Compound; Symmetry; Case; Functional; Remark; Result; measured
delafossite AgScO2; R-3m; -; DFT-PBEsol; -; bulk modulus B 137 GPa; -
Ni8Mg; I4/mmm; -; MACE-MPA-0 (machine-learned potential); -; volume 11.4 A^3/atom; -
Hf2CoAl3; Cmmm; on the lattice of Ti2CoAl3; DFT (LDA); -; density of states within about 0.2 eV of the Fermi energy 0.687 states/eV per atom; -
Ti3Pt3GeSi2; Imm2; -; DFT-HSE06; -; theoretical bandgap 1.69 eV; -
GeSe; Pmma; -; rev-vdW-DF2; -; theoretical bandgap 0.00 eV; GeSe (Pnma): band gap = 1.0 eV (single crystal, optical absorption)
Hf2Si; P-62m; -; TPSS; -; density of states within about 0.2 eV of the Fermi energy 0.417 states/eV per atom; -
Pd7Al; Fm-3m; -; GFN1-xTB (tight binding); -; "aggregate compressional wave velocity VP 4.064 km/s; shear sound speed (polycrystalline) 1.491 km/s; Debye temperature ΘD from the average sound velocity 202.5 K"; -
WCu7; Fm-3m; -; DFT-r2SCAN; -; E_form 0.36 eV atom⁻¹; -
C2H7N3O2; P-1; at 4 GPa; HSE06+D3; -; theoretical bandgap 4.97 eV; -
Fe2Ni9As; P4/mmm; at 2.5 GPa; DFT (LDA); -; net magnetic moment μ 0.83 μB/atom; -
Cs2PbZn2S4; C2/m; -0.8% biaxial strain in the (001) plane; r²SCAN-L; -; volume 27.4 A^3/atom; -
C2H4N2S2; P21/c; at 4 GPa; PET-OMat-S+D3(BJ) (machine-learned potential); without LO-TO splitting; ω_max(Γ) 3032 cm⁻¹; -
In4P2AsSb; P3m1; -; PET-OMat-S (machine-learned potential); -; volume 29.7 A^3/atom; -
MoS3; Imma; -; DFT-r2SCAN; -; "optical reflectance for 589 nm light 36.79 %; refractive index at 589 nm 1.973; extinction coefficient κ (λ = 589 nm) 1.910; refractive index at 193 nm 1.889; extinction coefficient κ (λ = 193 nm) 1.475"; -
In2PbZnCl6; R-3; -; r²SCANh; -; theoretical direct gap Eg,dir 3.542 eV; -
MgZn4S2Se3; R3m; -; PET-OMat-S (machine-learned potential); -; lowest optical phonon frequency at Γ (imaginary shown as negative) 34.99 cm⁻¹; -
Y6In2N; Fm-3m; -; DFT-HSE06; doubtful; density of states within about 0.2 eV of the Fermi energy 0.630 states/eV per atom; -
La6C2BiSb; Fm-3m; -; DFT-PBEsol; -; E_form -0.55 eV atom⁻¹; -
La2CdSi2; C2/m; -; DFT-PBEsol; -; "lattice parameter a 11.22 Å; unit-cell edge length b 4.478 Å; lattice parameter c 10.97 Å; D_calc 6.171 g/cm3; mean nearest-neighbour (NN) spacing 2.728 Å; lattice angle β of the conventional cell 119.3 deg"; -
K2NiF4-type Ca2SiO4; -; -; WC; -; volume 10.6 A^3/atom; Ca2SiO4 (P21/c): volume = 12.37 Å³/atom (diffraction)
Ag2VPO6; C2/m; -; PET-MAD-S 1.6 (machine-learned potential); -; volume 12.3 A^3/atom; volume = 12.33 Å³/atom (diffraction)
Gd3ZrO; P-4m2; -; DFT-PBEsol; -; Debye temperature ΘD from the average sound velocity 255.5 K; -
Nb8Sn3AuC4; Imm2; at 6 GPa; DFT (LDA); -; density of states within about 0.4 eV of the Fermi energy 0.494 states/eV per atom; -
InSiO3; P-31m; -; DFT-r2SCAN; -; bulk modulus B 133 GPa; -